## cobalt nickel silicide (CoNiSi4) in R-3m
DFT-PBE results
remark: doubtful: it includes the strain energy of another functional's geometry
energy of formation: -0.38 eV per atom

## intermetallic Ta5NbHgSn in Pmm2
SevenNet-l3i5 (machine-learned potential) results
energy of formation: 0.05 eV per atom

## ordered CdS0.5Te0.5 in P3m1
Stillinger-Weber (force field) results
volume: 29.1 Å³ per atom

## Cd2SbPS6, neutral Sb_Cd in a sheet, 30-atom supercell, referenced to the pure elements
RPBE results
remark: doubtful: it includes the strain energy of another functional's geometry
defect formation energy: 1.76 eV

## ordered GeS0.5Se0.5 in Pmn21, N_S, substituted fraction x = 1/8
rVV10 results
substitution energy: 2.31 eV

## PtSSe in C2/m, Sb_Pt (next to 2 S and 4 Se), doped with 8.33% antimony
r²SCAN+rVV10 results
density of states within about 0.4 eV of the Fermi level: 0.140 states/eV per atom

## vacancy-ordered double perovskite Rb2PtCl6 in Fm-3m, Se substituting for Cl, 4.17% Se
DFT-PBEsol results
lattice constant a: 9.889 Å
mean distance from the doped site to its nearest neighbour: 2.415 Å
change in volume per atom: 0.143 %

## cadmium mercury zinc sulfide (CdHgZnS3) in P3m1, (11-20)-oriented surface, 8.2 Å thin film
PET-MAD-S 1.6 (machine-learned potential) results
surface energy: 0.33 J/m²

## vanadium manganese boride (VMnB8) in P2/m, (110)-oriented surface, 4.9 Å thin film
DFT-PBE results
remark: doubtful
surface energy: 2.01 J/m²

## manganese cobalt boride (MnCoB2) in I-4m2
DFT-PBEsol results
lattice constant a: 2.918 Å
lattice constant c: 14.65 Å

## InGa4AlN6 in P3m1, C substituting for N (site 5 of 6), 1 in 24
DFT-PBE results
remark: doubtful
net spin moment of the cell: 0.234 μB
largest spin moment on one atom: 0.072 μB

## cadmium zinc oxide (CdZn5O6) in P3m1
PBEsol+U results
theoretical widest gap near the Fermi level: 0.382 eV
theoretical gap between filled and empty levels: 0.382 eV

## PdNiGeSi in Pmc21, (010)-oriented surface, 11.8 Å thin film
RPBE results
remark: doubtful: it includes the strain energy of another functional's geometry
surface energy: 1.19 J/m²

## Sc2CaSnO6 in R3, Y substituting for Sc (site 1 of 2), 1 in 8
mBJ results
theoretical widest gap near the Fermi level: 5.059 eV
theoretical gap between filled and empty levels: 5.059 eV

## Hf2TiS6 in C2/m, sheet, 1 layer
r²SCAN+D3(BJ) results
ionization potential: 6.50 eV

## ordered In0.4Ga0.6P0.4As0.6 in Cm, neutral V_Ga (next to 2 As and 2 P), 30-atom supercell
DFT-PBEsol results
remark: doubtful
net spin moment of the cell: 0.222 μB
largest spin moment on one atom: 0.025 μB

## wurtzite AlAs in P63mc, (11-20)-oriented surface, 12.0 Å thin film
hybrid DFT (HSE06) results
electron affinity: 3.63 eV
measured: AlAs (F-43m): electron affinity 3.5 eV (approximate value)

## Zr2CO in R-3m
SevenNet-0 (machine-learned potential) results
energy of formation: -1.77 eV per atom

## Ti3Nb2CN4 in Cm
DFT-PBEsol results
energy of formation: -1.49 eV per atom

## gallium aluminum phosphide (Ga2AlP3) in P3m1, (11-20)-oriented surface, 5.8 Å thin film
HSE06@PBE results
ionization potential: 5.96 eV

## SiC in P-6m2, sheet, 1 layer
DFT (LDA) results
ionization potential: 5.27 eV
measured: SiC (cubic, F-43m): ionisation energy 7 eV (photoemission threshold)

## hexagonal Mn3Sn in P63/mmc, Al substituting for Sn, 1 in 6
DFT (r2SCAN) results
lattice constant a: 5.722 Å
lattice constant c: 4.581 Å
mean distance from the doped site to its 12 nearest neighbours: 2.796 Å
change in volume per atom: -2.236 %

## ordered Hf0.25Ti0.75Si in Pm
AM05 results
density of states within about 0.4 eV of the Fermi level: 0.375 states/eV per atom

## ordered NaTa0.5Nb0.5O3 in P4/mmm
DFT-PBEsol results
energy of formation: -2.65 eV per atom

## iron carbide (Fe3C) in R-3c
PET-OMat-S (machine-learned potential) results
energy of formation: 0.03 eV per atom
measured: Fe3C (cohenite, Pnma): formation enthalpy 5.9 kcal/mol

## ordered In0.25Ga0.75Se0.625S0.375 in P3m1, Cd_Ga (site 2 of 6), doped with 5.56% cadmium
PBE+D3(BJ) results
theoretical widest gap near the Fermi level: 0.333 eV
theoretical gap between filled and empty levels: 0.000 eV

## yttrium tantalum oxide (YTaO4) in P21/c, (010)-oriented surface, 4.9 Å thin film
DFT-PBE results
electron affinity: 3.28 eV

## BiScSTe2 in R3m, neutral V_Bi (site 1 of 2), 30-atom supercell, referenced to the pure elements
PBE+D3(BJ) results
defect formation energy: 1.38 eV

## α-TeO2
DFT-PBEsol results
theoretical smallest direct gap: 2.990 eV
measured: smallest direct gap 3.79 eV (alpha-TeO2 (paratellurite), powder, diffuse reflectance spectroscopy)

## L12 Ag3In, neutral V_In, 32-atom supercell
DFT-PBEsol results
remark: doubtful: the k-mesh, or the interpolation on it, may be too coarse
density of states within about 0.4 eV of the Fermi level: 0.281 states/eV per atom

## SnSi3C2Ge2 in P3m1
DFT-PBE results
lattice constant a: 3.644 Å
lattice constant c: 12.11 Å

## ordered NbS1.5Se0.5 in P3m1, neutral V_S (site 2 of 3), 24-atom supercell, referenced to the pure elements
PBE+D3(BJ) results
defect formation energy: 2.92 eV